Computed values

At the PET-OMAD-S+D3(BJ) (machine-learned potential) level, trigonal Sb<sub>2</sub>Te<sub>2</sub>ClI (P3m1, no. 156) shows a bulk modulus K of 32 GPa.
At the MACE-MPA-0 (machine-learned potential) level, GeSiO4 (Cmmm) (+1.2% uniaxial strain along [001]) shows a volume of 8.9 A^3/atom.
According to non-SCC DFTB (tight binding), monoclinic SiO<sub>2</sub> (Cc, no. 9) has a volume of 14.3 A^3/atom. In experiments on SiO2 (Cc), the volume is 14.74 Å³/atom (diffraction).
At the DFT (PBEsol) level, TaWMo3P5 (P3m1) (-0.8% biaxial strain in the (10-10) plane) shows a c lattice constant of 15.93 Å, a ρ of 9.381 g cm⁻³, an average nearest-neighbor distance of 2.439 Å, a shortest W nearest-neighbour distance of 2.435 Å, a longest W bond length in the first coordination shell of 2.446 Å and a strain along the (10-10) plane normal of 0.691 %.
According to WC, delta-WC has a DOS near E<sub>F</sub> (about ±0.2 eV) of 0.148 states/eV per atom.
At the r2SCAN meta-GGA level, θ-TaN (+1% biaxial strain parallel to (0001)) (remark: without LO-TO splitting) shows a highest Γ-point phonon frequency of 536 1/cm.
According to DFT-LDA, ScTe (Fm-3m) (on the lattice of ScSe) has a DOS near E<sub>F</sub> (about ±0.2 eV) of 0.487 states/eV per atom and an average electron speed at the Fermi level of 7.603 10⁵ m/s.
At the BLYP level, cubic BaFeO<sub>3</sub> (Pm-3m, no. 221) (ferromagnetic (111) planes stacked antiferromagnetically) shows a net magnetic moment μ of 0.00 μ_B/atom. Measurements on BaFeO3 (cubic perovskite, Pm-3m) find a saturation moment per atom of 0.7 μB (powder, in a saturating field, magnetisation).
At the WC level, trigonal Ga<sub>3</sub>AlP<sub>4</sub> (P3m1, no. 156) (uniaxial [0001] strain of -2%) shows a computed smallest valence-to-conduction band gap at the same k-point of 1.316 eV.
At the DFT (PBE) level, MnB2 (P6/mmm) (-0.8% biaxial strain in the (0001) plane) shows a net magnetic moment μ of 0.00 μ_B/atom. Measurements on unstrained MnB2 (AlB2 type, P6/mmm) find a saturation moment per atom of 0.0833 μB (bulk magnetic measurements).
At the DFT-LDA level, tetragonal PbSnSeTe (P4/mmm, no. 123) (uniaxial [110] strain of +2%) shows an average lateral strain of -0.086 %.
According to DFT-LDA, monoclinic CoAu<sub>2</sub>Cu (C2/m, no. 12) (+1% biaxial strain parallel to (100)) has a net magnetic moment μ of 0.41 μ_B/atom.
At the DFT (PBEsol) level, trigonal CuAl<sub>5</sub> (P-3m1, no. 164) (uniaxial [0001] strain of -4.5%) (remark: without LO-TO splitting) shows a highest Γ-point phonon frequency of 341 1/cm.
At the GW (G0W0 from PBE) level, orthorhombic W<sub>3</sub>MoS<sub>8</sub> (Pmm2, no. 25) shows a computed electronic band gap of 1.25 eV. Experimentally, Mo0.25W0.75S2 (alloy, P63/mmc) has a band gap of 2.27 eV (1 layer, 300 K, scanning tunnelling spectroscopy).
According to DFT (PBE), monoclinic CuFeV<sub>2</sub>O<sub>7</sub> (C2, no. 5) (remark: doubtful: it includes the strain energy of another functional's geometry) has a formation energy from the elements of -1.81 eV/atom.
At the PBE0@PBE level, anti-Ruddlesden-Popper Ca<sub>4</sub>Sb<sub>2</sub>O (I4/mmm, no. 139) (-2% biaxial strain parallel to (001)) shows a computed smallest valence-to-conduction band gap at the same k-point of 2.612 eV.
According to DFT (PBE), monoclinic Sn<sub>4</sub>S<sub>5</sub>Se<sub>3</sub> (Cm, no. 8) (-0.5% biaxial strain parallel to (001)) has a volume of 26.1 A^3/atom.
According to DFT (PBEsol), Cd5Ga3 (Pmmm) (+1% biaxial strain in the (010) plane) has a longest Ga bond length in the first coordination shell of 3.373 Å and a strain along the (010) plane normal of -0.882 %.
According to GFN1-xTB (tight binding), InAl3PAs3 (Pm) (-1.6% uniaxial strain along [001]) has a volume of 22.4 A^3/atom.
At the MACE-MPA-0 (machine-learned potential) level, Ta3NbSe10 (Cm) shows a frequency of the lowest Γ-point optical mode (negative values denote imaginary frequencies) of -46.62 1/cm.
According to DFT-LDA, orthorhombic CdZnGeO<sub>4</sub> (Imma, no. 74) (in the CdZnSiO<sub>4</sub> lattice) (remark: doubtful) has a hole effective mass (harmonic mean over directions) of 1.400 m_0.
At the GLLB-SC level, an isolated sheet of GaSe (uniaxially strained by +1.5% along a shortest lattice vector, transverse dimensions unchanged) (remark: doubtful) shows a hole effective mass (harmonic mean over directions) of 2.570 m_0.
According to DFT (PBE), tetragonal GaAlP<sub>2</sub> (P-4m2, no. 115) (+1.5% biaxial strain parallel to (001)) has a frequency of the lowest Γ-point optical mode (negative values denote imaginary frequencies) of 94.27 1/cm.
At the DFT (PBEsol) level, monoclinic BAlSbAs (Pm, no. 6) (Pm atomic arrangement with 50% mixed pairs) shows a volume of 20.5 A^3/atom.